Calculated properties

GGA-PBEsol run on C6Si5Sn (P-4m2) (remark: doubtful) finished: electron effective mass = 0.29 mₑ
PET-OMat-S (machine-learned potential) run on CaPdPO6 (P312), -3.6% biaxial strain in the (0001) plane finished: strain energy = 32.19 meV per atom, average in-plane stress (tensile positive) = -12.65 GPa
MACE-MPA-0 (machine-learned potential) run on GdBi2O4Cl (P4/mmm), -3% biaxial strain in the (001) plane, other dimensions held finished: strain energy = 25.65 meV per atom, average in-plane stress (tensile positive) = -8.380 GPa
GGA-PBEsol run on CsGeTaS5 (P-1), at 2 GPa finished: average volume per atom = 23 Å³ per atom
PET-OMat-S (machine-learned potential) run on intermetallic AgCuAl3 (Imm2) finished: arithmetic mean of the Voigt and Reuss shear moduli = 12.68 GPa, modulus of elasticity (Hill average) = 36.33 GPa, ν (Hill average) = 0.433, longitudinal wave velocity of the polycrystalline aggregate = 4.468 km/s, polycrystalline transverse sound velocity = 1.533 km/s, elastic-constant Debye temperature TD = 208.0 K
HSE run on KTlAu2I4 (potassium thallium gold iodide) (I222), -3.6% (010) biaxial strain, out-of-plane dimension fixed (remark: doubtful) finished: electron effective mass = 0.92 mₑ
GGA-PBEsol run on Sr2FeAsO6 (I4/m), spins ferromagnetic finished: average volume per atom = 11 Å³ per atom
r²SCAN+D3(BJ) run on MnFeSe2 (manganese iron selenide) (P-4m2), +3% axial strain in the [001] direction finished: cell length a = 3.543 angstrom, c lattice constant = 6.030 angstrom, density ρ = 5.896 g/cm3, avg. NN distance rNN = 2.401 angstrom, minimum first-shell distance around Mn = 2.401 angstrom, longest Mn bond length in the first coordination shell = 2.505 angstrom
r²SCAN run on Br2Cl4CsOsRb (I-4m2) (remark: doubtful: the run may have ended in a false, metastable or unconverged electronic or spin state) finished: calculated bandgap energy = 0.0 eV
GGA-PBEsol run on As3LiO8 (C2/m), -3% isotropic strain within the (001) plane (remark: doubtful) finished: harmonic mean of the directional hole effective masses = 2.526 mₑ
r²SCAN run on Ru2CoNiSi4 (Cmmm), +0.5% biaxial strain in the (010) plane finished: longest Ni bond length in the first coordination shell = 2.471 angstrom, strain component in the direction normal to (010) = -0.691 %
HSE run on intermetallic Nb4Au3 (P6/mmm) finished: bulk modulus = 191 GPa
PET-MAD-S 1.6 (machine-learned potential) run on AlCdScSe2Te2 (C2) finished: arithmetic mean of the Voigt and Reuss shear moduli = 12.64 GPa, modulus of elasticity (Hill average) = 32.93 GPa, ν (Hill average) = 0.303, longitudinal wave velocity of the polycrystalline aggregate = 3.141 km/s, polycrystalline transverse sound velocity = 1.670 km/s, elastic-constant Debye temperature TD = 176.3 K
r²SCAN+D3(BJ) run on 1T-Se2V (P-3m1), pressure: 1.5 GPa finished: average volume per atom = 20 Å³ per atom
DFT-LDA run on Zn2CrS4 (I-42m) finished: highest spin magnetic moment among all atomic sites = 1.831 μ_B
SCAN+rVV10 run on YFe2N6 (yttrium iron nitride) (P6/mmm) (remark: doubtful) finished: DOS near EF (about ±0.2 eV) = 0.274 states/eV per atom
MACE-MPA-0 (machine-learned potential) run on intermetallic Ti3FeAl4 (P4/mmm) finished: average volume per atom = 15 Å³ per atom
PET-OMAD-S (machine-learned potential) run on intermetallic Cu3In2 (C2/m) finished: arithmetic mean of the Voigt and Reuss shear moduli = 34.04 GPa, modulus of elasticity (Hill average) = 91.46 GPa, E − E(P-3m1) = 30.32 meV per atom, ν (Hill average) = 0.344, longitudinal wave velocity of the polycrystalline aggregate = 4.014 km/s, polycrystalline transverse sound velocity = 1.959 km/s
HSE12s run on monoclinic C2Ca-II, in the EuC2 lattice finished: calculated Eg^dir = 4.393 eV
GAM run on Zn5In2O8 (I-4m2) finished: calculated Eg^dir = 0.502 eV; vs experimental value: Zn5In2O8 (R-3m): optical gap 3.12 eV (film, optical absorption)
HSE run on intermetallic Hf4Fe3Ir (P4/mmm) finished: magnetic moment = 0.6 μB/atom
r²SCAN+rVV10 run on C26H18Se2 (P-1), pressure: 4 GPa (remark: doubtful) finished: harmonic mean of the directional hole effective masses = 2.592 mₑ
r²SCAN run on V2Hf2O7 (vanadium hafnium oxide) (C2/m) finished: average volume per atom = 13 Å³ per atom
r²SCAN+SOC run on TaSiGe (P3112), -2.4% uniaxial strain along [0001] finished: DOS near EF (about ±0.2 eV) = 0.308 states/eV per atom, strain energy = 12.47 meV per atom, uniaxial stress σ (positive in tension) = -11.40 GPa
GGA-PBEsol run on CaBi2SnO6 (calcium bismuth tin oxide) (R3) finished: electron effective mass = 1.15 mₑ
GGA-PBEsol run on intermetallic PtCu3 (Pmm2), -2% axial strain in the [010] direction finished: cell length a = 2.773 angstrom, cell parameter along the b axis = 4.128 angstrom, c lattice constant = 4.345 angstrom, density ρ = 12.88 g/cm3, avg. NN distance rNN = 2.550 angstrom, minimum first-shell distance around Cu = 2.548 angstrom
DD-r²SCANH run on F3O3Tl3W (R3), pressure: 4 GPa finished: calculated bandgap energy = 4.7 eV
GGA-PBEsol run on K2CaCd2Te4 (C2/m) finished: formation energy from the elements = -0.9 eV/atom
GGA-PBEsol run on intermetallic Mn3Fe3Co2Ni2 (P4mm), -1.5% isotropic strain within the (001) plane (remark: doubtful) finished: magnetic moment = 0.7 μB/atom
r²SCAN run on Cu2ZnGeSe4 (Ama2) finished: average volume per atom = 22 Å³ per atom; vs experimental value: Cu2ZnGeSe4 (I-42m): volume 21.73 Å³/atom (diffraction)
HSE run on Cd3S2Te (Cm), ordered Cm structure finished: average volume per atom = 28 Å³ per atom
HSE12s run on Na3VSSe3 (R3m) finished: electron effective mass = 2.86 mₑ